Lu₂SSe₂ (space group P6̄m2) was studied in DFT (PBE), where its electron effective mass equals 1.08 m_0.
Within rigid-ion Morse (force field), ordered Ge₀.₂₅Si₀.₇₅O₂ (space group P4̄) (+0.5% biaxial strain in the (001) plane) (remark: doubtful) is found to have a volume of 18.0 Å³/atom.
ordered Hf₀.₅Zr₁.₅MoN₃ (space group P3̄m1) (-1% biaxial strain in the (11-20) plane) was studied in DFT (PBE), where its calculated energy band gap equals 0.00 eV.
Within DFT (r2SCAN), B2 RuAl (space group Pm-3m) (at 3 GPa) is found to have a unit-cell edge length a of 2.969 Å, a crystallographic density Dx of 8.124 g/cm^3, a ⟨dNN⟩ of 2.571 Å, a min. Al–1NN distance of 2.571 Å, a first-shell Al bond distance (max.) of 2.571 Å and a relative volume change of -1.300 %. Measurements on RuAl (Pm-3m) at ambient pressure find a = 2.992 Å (diffraction). Measurements on RuAl (B2, Pm-3m) at ambient pressure find a density of 7.95 g/cm³.
Within DFT (PBEsol), Li₂IrReO₆ (space group R3) (-2% biaxial strain in the (0001) plane) is found to have a perpendicular strain ε⊥ along the (0001) normal of 2.219 %.
Within B3LYP, SnOS (space group P2₁3) (+1% uniaxial strain along [110]) is found to have a calculated energy band gap of 0.93 eV.
Within SevenNet-l3i5 (machine-learned potential), a 2D slab of Cd₅SnO₆ is found to have a mean 2D Young's modulus of 27.89 N/m.
Within DFT (PBEsol), ordered GaP₀.₆As₀.₄ (space group Imm2) (remark: without LO-TO splitting) is found to have a highest phonon wavenumber at q = 0 (without LO–TO splitting) of 376 cm-1.
ordered NiSi₀.₇₅Ge₀.₂₅ (space group Pm) (-3.6% biaxial strain in the (010) plane, other dimensions held) was studied in DFT (PBEsol), where its mean density of states in a window of roughly ±0.2 eV centred on EF equals 0.230 states/eV per atom and its mean in-plane normal stress in the tension-positive convention equals -15.20 GPa.
HfNbN₂ (space group P6̄m2) was studied in PET-MAD-S 1.6 (machine-learned potential), where its volume equals 11.1 Å³/atom.
ordered SnHf₀.₅Zr₀.₅O₃ (space group P4/mmm) was studied in DFT (PBEsol), where its ΔEf equals -2.47 eV per atom.
Within DFT (PBEsol), BaSc₂ZrO₆ (space group P4/mmm) is found to have a crystallographic density Dx of 5.427 g/cm^3, a ⟨dNN⟩ of 2.131 Å, a unit-cell edge length a of 3.953 Å, a cell parameter along the c axis of 8.115 Å and an avg. NN distance at the Sc site (6 neighbors) of 2.016 Å.
ZrS₂O₆ (space group Pa3̄) was studied in MACE-MPA-0 (machine-learned potential), where its arithmetic mean of the Voigt and Reuss shear moduli equals 17.07 GPa, its modulus of elasticity (Hill average) equals 46.98 GPa, its elastic constant C11 equals 76.77 GPa, its elastic constant C12 equals 56.25 GPa and its elastic constant C44 equals 24.02 GPa.
Within DFT (PBEsol), Li₂CoGeO₄ (space group P2/m) (-1% uniaxial strain along [010]) is found to have a unit-cell edge length a of 5.092 Å, a length of lattice vector b of 2.829 Å, a cell parameter along the c axis of 5.205 Å, a crystallographic density Dx of 4.962 g/cm^3, a ⟨dNN⟩ of 1.969 Å and a min. Ge–1NN distance of 1.878 Å.
Within DFT (PBEsol), InGaBSb₃ (space group P3m1) is found to have a mean density of states in a window of roughly ±0.2 eV centred on EF of 0.124 states/eV per atom.
Within DFT (PBE), Li₂AgPb (space group F4̄3m) is found to have a mean density of states in a window of roughly ±0.2 eV centred on EF of 0.276 states/eV per atom, a mean carrier speed at the Fermi energy of 9.842 10⁵ m/s, a Drude plasma energy ħω_p averaged over directions of 6.145 eV and an orientation-averaged ρλ product of 13.20 10⁻¹⁶ Ω m².
Y₂Sc₂AlN₅ (space group Cm) was studied in DFT (PBEsol), where its ΔEf equals -1.69 eV per atom.
ordered Cd₀.₂Mg₀.₈O (space group I4̄m2) was studied in DFT (PBEsol), where its electron effective mass equals 0.34 m_0.
wurtzite indium nitride was studied in DFT (PBE), where its unit-cell edge length a equals 3.573 Å, its cell parameter along the c axis equals 5.777 Å, its crystallographic density Dx equals 6.699 g/cm^3 and its ⟨dNN⟩ equals 2.179 Å. Measurements on it find a = 3.544, c = 5.718 Å (wurtzite) and a density of 6.88 g/cm³ (hexagonal, 298 K).
Within DFT (LDA), CoAg (space group P3m1) (-1% biaxial strain in the (0001) plane) is found to have a total magnetic moment per atom of 0.81 Bohr magnetons per atom.
Within CHGNet 0.3.0 (machine-learned potential), InAlGa3Sb5 (space group Pm) is found to have a volume of 31.2 Å³/atom.
BiTlSe₂ (space group R3̄m) was studied in DFT (PBEsol) (remark: without LO-TO splitting), where its highest phonon wavenumber at q = 0 (without LO–TO splitting) equals 144 cm-1.
Within DFT (PBEsol), hafnium nitride (HfN) (space group Fm3̄m) (on the lattice of InN) is found to have a ⟨dNN⟩ of 2.320 Å and an avg. NN distance at the Hf site (6 neighbors) of 2.320 Å.
3C-silicon carbide (space group F4̄3m) (+1.5% biaxial strain in the (001) plane) was studied in PBEsol+D3, where its calculated energy band gap equals 0.99 eV. In experiments on unstrained SiC (β (cubic, diamond-type), F-43m), the band gap is 2.2 eV.